Computed values

compound, symmetry, case, functional, remark, result, experiment
rhombohedral Rb2SCl3I3, "R3m, no. 160", -, GGA-PBEsol, -, theoretical density 3.808 g cm⁻³; average nearest-neighbour interatomic distance 2.736 angstrom; unit cell dimension a 7.611 angstrom; c-axis length 18.00 angstrom; average nearest-neighbor distance at the 3-coordinate S site 2.366 angstrom, -
monoclinic ordered Hf0.75Zr0.25Se1.5Te0.5, "Pm, no. 6", -, PBE+D3(BJ), -, enthalpy of formation -1.20 eV atom⁻¹, -
rhombohedral LiHTa2O6, "R3, no. 146", -, rSCAN, -, calculated min. direct gap 4.162 eV, -
tetragonal Zr2PtCu, "P4/mmm, no. 123", -, revPBE, -, calculated VBM–CBM gap 0.00 eV, -
monoclinic VO4, "C2/c, no. 15", -, rev-vdW-DF2, -, enthalpy of formation -1.26 eV atom⁻¹, -
orthorhombic ordered Ba0.5Sr0.5HfO3, "Pmm2, no. 25", external pressure of 3 GPa, GGA-PBEsol, doubtful, harmonic average of the effective mass of holes over crystal directions 1.200 m₀, -
tetragonal CoNi4Al5, "P4/mmm, no. 123", under uniaxial strain of -1% in the [100] direction, r²SCAN, -, D(E) averaged from about 0.2 eV below to about 0.2 eV above EF 0.436 states/eV per atom, -
tetragonal ordered Sn0.5Ge0.5Se2, "I-4, no. 82", "+1.5% biaxial strain in (001), no Poisson relaxation", MS2, -, electron effective mass m* 0.32 m₀, -
trigonal PtNiAl3, "P3m1, no. 156", under uniaxial strain of +0.8% in the [1-100] direction, GGA-PBE, -, mean lateral strain ε_lat -0.215 %, -
hexagonal ordered HfRuAs0.5P0.5, "P-6, no. 174", -2% equibiaxial strain in (0001), LDA, -, D(E) averaged from about 0.4 eV below to about 0.4 eV above EF 0.419 states/eV per atom; strain energy 14.77 meV atom⁻¹; mean in-plane stress σ∥ (positive = tensile) -8.040 GPa, -
trigonal Al3AsSb2, "P3m1, no. 156", -1.5% equibiaxial strain in (11-20), LDA, -, mean atomic volume 25.8 Å^3/atom, -
orthorhombic NbHfO4, "Cmmm, no. 65", -, LAK, -, D(E) averaged from about 0.2 eV below to about 0.2 eV above EF 0.411 states/eV per atom, -
Ti2HfCN2, I4/mmm, -, GGA-PBE, -, density of states at the Fermi level 0.390 states/eV per atom, -
NaCuPdH4, I-4m2, -, PET-OMAD-S (machine-learned potential), -, enthalpy of formation 0.00 eV atom⁻¹, -
monoclinic ReSTe, "Pm, no. 6", -, rev-vdW-DF2, -, enthalpy of formation -0.18 eV atom⁻¹, -
tetragonal ordered FeGa0.5Al0.5, "P4/mmm, no. 123", -, GGA-PBE, -, density of states at the Fermi level 1.127 states/eV per atom; ⟨vF⟩ 2.634 10⁵ m/s; spin polarization near EF -76.41 %; modulus of rigidity (Hill average) 90.14 GPa; E_Hill 231.1 GPa; maximum spin magnetic moment on a single atom 0.747 μ_B, -
hexagonal LaRu3Si2, "P6/mmm, no. 191", "+2.4% biaxial strain in (0001), no Poisson relaxation", GGA-PBEsol, -, D(E) averaged from about 0.2 eV below to about 0.2 eV above EF 0.913 states/eV per atom; strain energy 21.45 meV atom⁻¹; mean in-plane stress σ∥ (positive = tensile) 8.149 GPa, -
tetragonal GeSc2Te4, "I-4m2, no. 119", -, GGA-PBE, doubtful: the gap is so narrow that the bands may be inverted, electron effective mass m* 0.41 m₀, -
cubic Ag2O, "Pn-3m, no. 224", "-2.4% biaxial strain in (001), no Poisson relaxation", B3LYP, -, calculated min. direct gap 1.642 eV, unstrained Ag2O (Pn-3m): band gap 1.2 eV (approximate value)
Lu2TaNbO8, P2, -, MACE-MPA-0 (machine-learned potential), -, B0 112 GPa, -
Si2N2O, Cmc21, -2.4% biaxial strain in the (001) plane, PBEsol+D3(BJ), -, mean atomic volume 11.2 Å^3/atom, unstrained Si2N2O (Cmc21): volume 11.76 Å³/atom (diffraction)
BaLaZr2O6, Fm-3m, -, LDA, -, enthalpy of formation -3.53 eV atom⁻¹, -
trigonal ordered In0.25Sc0.5Al0.25N, "P3m1, no. 156", -, GGA-PBE, -, theoretical density 4.284 g cm⁻³; average nearest-neighbour interatomic distance 2.038 angstrom; unit cell dimension a 3.446 angstrom; c-axis length 10.85 angstrom; average nearest-neighbor distance at the 4-coordinate Sc site 2.094 angstrom, -
hexagonal ordered Hf0.5Zr0.5N, "P-6m2, no. 187", under uniaxial strain of +3.6% in the [0001] direction, vdW-DF-C09, -, mean atomic volume 12.0 Å^3/atom, -